When FeSi-type OsSi (P213) is calculated with PBE, the V/N is 13.7 Å3/atom. In experiments on OsSi (P213), the volume is 13.22 Å³/atom (diffraction).
When SnO (Pmn21) is calculated with LDA, the V/N is 17.3 Å3/atom. Experimentally, SnO (P4/nmm) has a volume of 17.46 Å³/atom (diffraction).
When In2GaNSb2 (P3m1) is calculated with PET-OMat-S (machine-learned potential), the V/N is 26.9 Å3/atom.
We ran PET-OMat-S (machine-learned potential) on AlWMo (Imm2) (external pressure of 16 GPa) and found that its V/N is 14.7 Å3/atom.
We ran PBE on Ag5CuGaSn (Pmm2) (+0.75% uniaxial strain along [100]) and found that its V/N is 17.8 Å3/atom.
We ran LDA on K2Zn3N2Te (P6/mmm) (external pressure of 1.5 GPa) and found that its V/N is 22.8 Å3/atom.
We ran LDA on TeCl2 (P42/mnm) and found that its V/N is 34.1 Å3/atom.
We ran PBE on In2AlSb3 (P3m1) and found that its V/N is 34.2 Å3/atom.
We ran PBE on HfTiFe2H2 (Amm2) and found that its V/N is 10.4 Å3/atom.
When GaBNP (P-6m2) is calculated with r2SCAN+D3(BJ), the V/N is 16.5 Å3/atom.
We ran PBEsol on NaZnP (P4/nmm) (uniaxial [001] strain of -3%) and found that its V/N is 18.0 Å3/atom.
When YTlBr4 (Cmmm) (uniaxial [001] strain of +0.75%) is calculated with LDA, the V/N is 35.3 Å3/atom.
When GaCdInO4 (R3m) is calculated with LDA, the V/N is 12.4 Å3/atom.
When Cd2SeTe (P3m1) (+3% biaxial strain in the (0001) plane) is calculated with PET-MAD-S 1.6 (machine-learned potential), the V/N is 33.2 Å3/atom.
We ran PBEsol on FePd3 (Pmmm) and found that its V/N is 14.0 Å3/atom.
When Sr2TiSnO6 (P4/mmm) is calculated with PET-OMat-S (machine-learned potential), the V/N is 13.1 Å3/atom.
When ScLuAl2O6 (P-3m1) is calculated with PBE, the V/N is 10.9 Å3/atom.
We ran PET-OMAD-S+D3(BJ) (machine-learned potential) on alpha-Li3N and found that its V/N is 10.2 Å3/atom. Experimentally, it has a volume of 11.36 Å³/atom (diffraction).
We ran PBE on spinel ZnAl2Se4 and found that its V/N is 21.8 Å3/atom. In the lab, ZnAl2Se4 (I-4) shows a volume of 23.58 Å³/atom (diffraction).
When Ge3Si (P3m1) (-2.4% uniaxial strain along [1-100]) is calculated with Tersoff (force field), the V/N is 21.6 Å3/atom.
We ran PBEsol on NbTiAlC (P-3m1) and found that its V/N is 14.0 Å3/atom.
When CaHfAs2 (R-3m) (+1% (0001) biaxial strain) is calculated with MACE-MPA-0 (machine-learned potential), the V/N is 23.2 Å3/atom.
When hcp Pt is calculated with r²SCAN, the V/N is 15.5 Å3/atom. Experimentally, Pt (Fm-3m) has a volume of 15.08 Å³/atom (diffraction).
When Li6CSe (P-6m2) is calculated with r²SCAN (remark: doubtful), the V/N is 13.1 Å3/atom.
When Mo2S3Se (P3m1) is calculated with rVV10, the V/N is 19.0 Å3/atom.
When BaCaNb2O6 (P4/mmm) (-3% (001) biaxial strain) is calculated with revPBE, the V/N is 13.2 Å3/atom.
We ran PET-MAD-S 1.6 (machine-learned potential) on InAlPAs (R3m) (-2% (10-10) biaxial strain) and found that its V/N is 23.7 Å3/atom.
We ran MACE-MPA-0 (machine-learned potential) on LiI (Fm-3m) and found that its V/N is 27.7 Å3/atom. As measured, LiI (Fm-3m) has a volume of 27.00 Å³/atom (diffraction).
We ran RPBE on TiNbCl6 (Fm-3m) and found that its V/N is 28.7 Å3/atom.
When In2GaAlO4 (P-3m1) is calculated with PBE, the V/N is 12.7 Å3/atom.
When reidite (ZrSiO4) (I41/a) is calculated with PW91, the V/N is 10.1 Å3/atom. As measured, it has a volume of 9.81 Å³/atom (diffraction).
We ran CHGNet 0.3.0 (machine-learned potential) on Hg2SSe (P-4m2) and found that its V/N is 28.7 Å3/atom.